Computed values

Calculations on a (100) slab of IrCs₂FCl₅ (No. 107) (7.1 Å thick film) with r2SCAN meta-GGA yield a surface energy γ of 0.11 J/m^2.
With r2SCAN meta-GGA, we obtain for Mo₅WTa₆ (No. 71) a DOS within ~0.4 eV of E_F of 0.744 states/eV per atom.
Calculations on NiPd (No. 156) with HISS yield a calculated band-gap energy of 0.00 eV.
With r2SCAN meta-GGA, we obtain for a (10-10) slab of InCuCa (No. 189) (12.7 Å thick film) a work function of 2.83 eV.
Calculations on Zn₃PdRh₂ (No. 123) with PET-MAD-S 1.6 (machine-learned potential) yield a bulk modulus of 157 GPa.
Calculations on a Ta atom occupying a vanadium lattice site (Ta_V) in VAg₃Te₄ (No. 31) (1 out of 4) with DFT (PBEsol) yield a ΔE_sub of 0.07 eV.
In experiments on YVO4 (zircon, I41/amd), the band gap is 3.8 eV (single crystal, optical absorption and reflectance). With HSE06 hybrid DFT, we obtain for scheelite-type yttrium orthovanadate (No. 88) a calculated largest energy gap near the Fermi level of 4.345 eV and a calculated HOMO-LUMO energy gap ΔE_HL of 4.345 eV.
With DFT-LDA, we obtain for Ag3AuIn8 (P422) an average volume per atom of 21.0 Å³/atom.
With DFT-LDA, we obtain for a (010) slab of Zr₂Sc₂O₇ (No. 12) (4.4 Å thick film) (remark: doubtful: it includes the strain energy of another functional's geometry) a surface energy γ of 1.29 J/m^2.
With MS1, we obtain for the (110) surface of Hf4IrAu (P4/mmm) (9.1 Å film) a work function of 3.90 eV.
With SOGGA, we obtain for a neutral Te vacancy (V_Te) (site 2 of 3) in Ag₃SiTe₄ (No. 31) (32-atom supercell, elemental reference states) (remark: doubtful: it includes the strain energy of another functional's geometry) an energy of formation of 1.36 eV.
With r2SCAN+SOC, we obtain for Pd₄Cr (No. 87) (remark: not the ground state) a DOS within ~0.2 eV of E_F of 1.184 states/eV per atom, a maximum spin magnetic moment on a single atom of 3.504 Bohr magnetons and a magnitude of the largest atomic orbital magnetic moment of 0.030 Bohr magnetons.
When LuS (Fm-3m) is measured, the volume is 19.12 Å³/atom (diffraction). With PET-MAD-S 1.6 (machine-learned potential), we obtain for rock salt lutetium monosulfide (No. 225) an average volume per atom of 19.4 Å³/atom.
Calculations on PdPt₃Ca₂Si₄ (No. 21) with HSE06 hybrid DFT yield a DOS within ~0.4 eV of E_F of 0.328 states/eV per atom.
With DFT-LDA, we obtain for Pb₃S₂Br₂ (No. 12) a calculated minimum direct energy gap of 1.294 eV.
Calculations on a (10-10) slab of CuY₂Mg₃ (No. 194) (15.2 Å thick film) with r2SCAN+SOC (remark: doubtful: it includes the strain energy of another functional's geometry) yield a surface energy γ of 0.96 J/m^2.
With r2SCAN+SOC, we obtain for CuMgCa (No. 129) a heat of formation of -0.08 eV atom⁻¹.
With DFT (PBEsol), we obtain for a (110) slab of HfCuTlS₃ (No. 63) (7.1 Å thick film) an ionization potential of 5.16 eV.
Calculations on a (10-10) slab of CoLa₂Ba (No. 164) (10.5 Å thick film) with AM05 yield a work function of 1.18 eV.
With r2SCAN+D3(BJ), we obtain for AgCN₄H₄ (No. 2) an a-axis length of 5.631 Å, a lattice constant b of 5.957 Å and a cell length c of 6.342 Å.
Calculations on a (10-10) slab of ZnMo₂ (No. 164) (11.5 Å thick film) with DFT (PBEsol) yield a surface energy γ of 3.17 J/m^2.
Calculations on Pt₃Al₃Nb₂ (No. 59) with BEEF-vdW yield an average volume per atom of 16.0 Å³/atom.
With WC, we obtain for a W atom occupying a Sc lattice site (W_Sc) (8-fold site) in Sc₅Ge₃ (No. 193) (1 out of 20) (remark: doubtful: it includes the strain energy of another functional's geometry) a ΔE_sub of 1.75 eV.
With HSE06+D3(BJ), we obtain for a free-standing 2D crystal of titanium dichloride (TiCl₂) (No. 160) (4-layer-thick film) (remark: doubtful) an ionization potential of 4.51 eV.